Computed values

Compound & Symmetry & System & Theory & Remark & Result & observed \\
\hline
Cd$_{3}$SSe$_{2}$ & R3 & (0001) in-plane biaxial strain of +3% & PBE+D3(BJ) & - & electron effective mass 0.07 m_e & - \\
vanadium tungsten nitride VWN$_{2}$ & R$\bar{3}$m & external pressure of 10 GPa & DFT-PBE & doubtful & calculated band gap 0.00 eV & - \\
double perovskite strontium copper tellurate & - & - & DFT-HSE06 & - & magnetic moment 0.10 μB/atom & - \\
WMoTe4 & - & sheet, -1.2% biaxial strain in its plane & Stillinger-Weber (force field) & - & energy relative to the unstrained cell 3.571 meV/atom; mean in-plane stress, positive in tension -1.324 N/m & - \\
BaSrHfTiO6 & F-43m & at 20 GPa & PBE+U & - & calculated smallest direct gap 3.133 eV & - \\
CsO & Immm & +2% uniaxial strain along [001] & WC & - & hole mass (harmonic mean over directions) 1.536 m_e & - \\
Ga$_{3}$P$_{2}$As & I$\bar{4}$m2 & - & DFT-PBEsol & - & formation energy -0.37 eV/atom & - \\
Rh-Cu-Al compound RhCu$_{3}$Al$_{8}$ & C2 & (001) in-plane biaxial strain of -2.4% & DFT (LDA) & - & longest distance from Al to its first shell of neighbours 3.379 Å; strain normal to the (001) plane 3.368 % & - \\
Ga$_{3}$PAs$_{2}$ & Cc & (010) in-plane biaxial strain of +0.75% & DFT (LDA) & - & hole mass (harmonic mean over directions) 0.117 m_e; energy relative to the unstrained cell 1.246 meV/atom; mean in-plane stress, positive in tension 1.263 GPa & - \\
Sc-Ni compound ScNi$_{2}$ & Fd$\bar{3}$m & (001) in-plane biaxial strain of +1% & PET-OMAD-S (machine-learned potential) & - & energy relative to the unstrained cell 1.708 meV/atom; mean in-plane stress, positive in tension 2.043 GPa & - \\
Fe-Co-Pd compound Fe$_{2}$CoPd & P4/mmm & - & PET-OMat-S (machine-learned potential) & - & elastic constant C44 106.7 GPa; Poisson's ratio (Hill average) 0.331; longitudinal speed of sound in a polycrystal 4.939 km/s; transverse speed of sound in a polycrystal 2.482 km/s; elastic Debye temperature 355.4 K & - \\
MgZnSSe & P3m1 & at 6 GPa & DFT-r2SCAN & - & change in volume -7.820 % & - \\
FeCoPt2 & I-4m2 & - & AM05 & - & calculated band gap 0.00 eV & - \\
BaSrNb2O6 & Fm-3m & - & DFT-PBE & - & density of states within about 0.2 eV of the Fermi level 0.242 states/eV per atom & - \\
ordered Mg$_{0.5}$Cd$_{0.25}$Zn$_{0.25}$O & P4/mmm & -2% [110] uniaxial strain & DFT-PBE & - & volume 11.0 Å³/atom & - \\
HfW2VSi4 & Pm & - & DFT-r2SCAN & - & formation energy -0.25 eV/atom & - \\
ordered Sc$_{0.4}$In$_{0.2}$Al$_{0.4}$N & C2/c & - & DFT-PBEsol & - & energy relative to the Imm2 order with 37% unlike pairs 7.426 meV/atom & - \\
ilmenite (TiFeO$_{3}$) & - & (0001) in-plane biaxial strain of +2.4% & MACE-MPA-0 (machine-learned potential) & - & volume 11.2 Å³/atom & unstrained TiFeO3 (R-3): volume 10.53 Å³/atom (diffraction) \\
ordered W$_{0.5}$Mo$_{0.5}$O$_{3}$ & Fm$\bar{3}$m & (001) biaxial strain, ε$_{∥}$ = +3%, ε$_{⊥}$ = 0 & DFT-PBEsol & - & mean distance to the nearest neighbour 1.894 Å; shortest distance from O to its first shell of neighbours 1.844 Å; longest distance from O to its first shell of neighbours 1.982 Å & - \\
cesium lithium indium bromide Cs$_{2}$LiInBr$_{6}$ & P4/mmm & ordering with P4/mmm symmetry, 33% of pairs unlike & DFT-PBE & - & energy relative to the Fm-3m order 48.10 meV/atom & - \\
ordered Cd$_{0.5}$Zn$_{0.5}$Te & R3m & (0001) in-plane biaxial strain of -3% & DFT-PBE & - & calculated smallest direct gap 0.770 eV & - \\
calcite-type indium orthoborate & R$\bar{3}$c & - & DFT-PBE & - & formation energy -2.04 eV/atom & - \\
Li6SbBi & R-3m & - & GW (G0W0@PBE) & - & calculated band gap 1.07 eV & - \\
Cd3SeTe2 & P3m1 & - & PBE+D3 & - & lowest optical phonon at the zone centre (negative if imaginary) 21.80 cm⁻¹ & - \\